Calculated properties

Crystal; Symmetry; Method; Remark; Result
Tm2SbTe3; P-4m2; r2SCAN+rVV10; 4f moments left out; magnetic moment 0.00 μB/atom
Lu2HgO4; C2/m; DFT-r2SCAN; -; volume 14.0 Å³/atom
Ba4Nb9HO16; P4/nmm; DFT-r2SCAN; -; "surface energy of the lowest termination of the easiest face 0.61 J/m²; work function of the lowest termination of the easiest face 0.85 eV"
RbPt2Zn3; Cmcm; RPBE; on (100); "potential of zero charge in RPBE -2.05 V; double layer's capacitance in RPBE 14.5 μF/cm²"
(10-10) InTi4N3 surface; P63/mmc; DFT-r2SCAN; -; work function 3.37 eV
Li4Sr2CaSi2N6; Cm; an estimate of Ce³⁺'s light (PBEsol ΔSCF and a learned potential's force constants); -; "estimated Stokes shift of Ce³⁺ 0.44 eV; estimated width of each of Ce³⁺'s two emission bands at 300 K 274 meV"
(010) PdSbO4 surface; Cmmm; DFT-r2SCAN; -; surface energy 0.40 J/m2
B3ON2F; P212121; DD-r2SCANH; -; excess of the least direct gap over the band gap by DD-r2SCANH 0.08 eV